{"compound": "MgSiN2", "space_group": "Cm, No. 8", "method": "DD-r2SCANH", "computed direct band gap [eV]": 4.682, "experiment": "MgSiN2 (Pna21): smallest direct gap 6.35 eV (film, optical transmittance)"}
{"compound": "PbMn2Cl6", "space_group": "P-31m", "system": "-1% uniaxial strain along [0001]", "method": "PBEsol", "net magnetization [μB/atom]": 1.11}
{"compound": "TiWSe4", "space_group": "P2/m", "method": "rVV10", "E_form [eV per atom]": -0.64}
{"compound": "KCuF6", "space_group": "R-3, No. 148", "method": "LDA", "average volume per atom [Å³ per atom]": 11.4}
{"compound": "La2FeIr4Ge3", "space_group": "P-4m2", "method": "optB86b-vdW", "remark": "not the ground state", "density of states within about 0.2 eV of the Fermi energy [states/eV per atom]": 0.592, "spin polarisation in the vicinity of the Fermi level [%]": -15.23, "largest atomic spin magnetic moment [μB]": 2.438}
{"compound": "Li3Ge", "space_group": "Fm-3m, No. 225", "method": "SCAN+rVV10", "density of states within about 0.2 eV of the Fermi energy [states/eV per atom]": 0.316, "avg. Fermi velocity vF [10⁵ m/s]": 7.905}
{"compound": "SrSnO3", "space_group": "Imma, No. 74", "method": "rigid-ion Morse (force field)", "average volume per atom [Å³ per atom]": 13.4, "experiment": "SrSnO3 (Pnma): volume 13.13 Å³/atom (diffraction)"}
{"compound": "Lu3O4At", "space_group": "P4/mmm, No. 123", "method": "r²SCAN", "bulk modulus [GPa]": 74}